First-principles data

When rock-salt LaBi is calculated with GGA-PBEsol, the elastic modulus C44 is 16.13 GPa, the νH is 0.271, the polycrystalline longitudinal sound velocity is 3.348 km s⁻¹, the polycrystalline shear wave velocity is 1.875 km s⁻¹ and the elastic-constant Debye temperature TD is 188.2 K. In experiments on it, the Debye temperature is 179 K (NaCl type, calorimetric, extrapolated to 0 K).
We ran SevenNet-0 (machine-learned potential) on ordered GaP₀.₅Sb₀.₅ (P4̄m2, #115) (in the In₂PSb lattice) and found that its elastic modulus C44 is 14.22 GPa, its νH is -0.017, its polycrystalline longitudinal sound velocity is 2.653 km s⁻¹, its polycrystalline shear wave velocity is 1.892 km s⁻¹ and its elastic-constant Debye temperature TD is 193.5 K.
When Cu is calculated with GGA-PBEsol, the elastic modulus C44 is 92.17 GPa, the νH is 0.341, the polycrystalline longitudinal sound velocity is 5.123 km s⁻¹, the polycrystalline shear wave velocity is 2.515 km s⁻¹ and the elastic-constant Debye temperature TD is 374.3 K. In experiments on it, the C44 is 75.4 GPa (fcc), the Poisson's ratio is 0.35 (fcc), the longitudinal speed of sound is 4760 m/s (fcc), the transverse speed of sound is 2.325 km/s (polycrystal, 295 K) and the Debye temperature is 343 K (calorimetric, low temperature).
We ran SevenNet-l3i5 (machine-learned potential) on Sr₄ZrO₆ (R3̄c, #167) and found that its elastic modulus C44 is 46.83 GPa, its νH is 0.279, its polycrystalline longitudinal sound velocity is 5.372 km s⁻¹, its polycrystalline shear wave velocity is 2.974 km s⁻¹ and its elastic-constant Debye temperature TD is 389.1 K.
We ran PET-OMat-S (machine-learned potential) on ZrAg₃B₂ (P6/mmm, #191) and found that its elastic modulus C44 is 90.88 GPa.
When SnSi₅C₆ (P3m1, #156) is calculated with MACE-MPA-0 (machine-learned potential), the elastic modulus C44 is 108.1 GPa, the νH is 0.227, the calculated Vickers hardness (empirical relation) is 20.04 GPa, the polycrystalline longitudinal sound velocity is 9.680 km s⁻¹, the polycrystalline shear wave velocity is 5.755 km s⁻¹ and the elastic-constant Debye temperature TD is 842.0 K.
When NiAs-type CuSn (P6₃/mmc, #194) is calculated with PET-OMat-S (machine-learned potential), the elastic modulus C44 is 37.47 GPa, the νH is 0.316, the polycrystalline longitudinal sound velocity is 3.634 km s⁻¹, the polycrystalline shear wave velocity is 1.884 km s⁻¹ and the elastic-constant Debye temperature TD is 233.7 K.
We ran SevenNet-0 (machine-learned potential) on Cd₂Be₂ZnTe₅ (R3m, #160) and found that its elastic modulus C44 is 10.92 GPa, its νH is 0.359, its polycrystalline longitudinal sound velocity is 3.386 km s⁻¹, its polycrystalline shear wave velocity is 1.587 km s⁻¹ and its elastic-constant Debye temperature TD is 173.0 K.
When Na₃Cl₂I (P3̄m1, #164) is calculated with PET-MAD-S 1.6 (machine-learned potential), the elastic modulus C44 is 17.16 GPa.
When Na₂PbSn (P6₃/mmc, #194) is calculated with PET-OMat-S (machine-learned potential), the elastic modulus C44 is 5.38 GPa and the νH is 0.420.
When Sr6CN2Te (P4/mmm) is calculated with SevenNet-0 (machine-learned potential), the elastic modulus C44 is 14.89 GPa.
When NaCuHfN₂ (P4̄m2, #115) is calculated with GGA-PBEsol, the elastic modulus C44 is 17.38 GPa, the νH is 0.277, the polycrystalline longitudinal sound velocity is 4.456 km s⁻¹, the polycrystalline shear wave velocity is 2.475 km s⁻¹ and the elastic-constant Debye temperature TD is 331.5 K.
When Mg₂Pt₃Zn (R3̄m, #166) is calculated with MACE-MPA-0 (machine-learned potential), the elastic modulus C44 is 36.29 GPa.
We ran PET-OMat-S (machine-learned potential) on Ru₃Sn₂ (R3̄m, #166) and found that its elastic modulus C44 is 28.76 GPa, its νH is 0.422, its polycrystalline longitudinal sound velocity is 4.301 km s⁻¹, its polycrystalline shear wave velocity is 1.581 km s⁻¹ and its elastic-constant Debye temperature TD is 204.1 K.
When Zr₆AlSiC₄ (P6̄m2, #187) is calculated with PET-MAD-S 1.6 (machine-learned potential), the elastic modulus C44 is 109.5 GPa.
When Pb₃SnSeTe₃ (P4/mmm, #123) is calculated with GFN1-xTB (tight binding), the elastic modulus C44 is 14.95 GPa, the νH is 0.293, the polycrystalline longitudinal sound velocity is 4.238 km s⁻¹, the polycrystalline shear wave velocity is 2.292 km s⁻¹ and the elastic-constant Debye temperature TD is 251.2 K.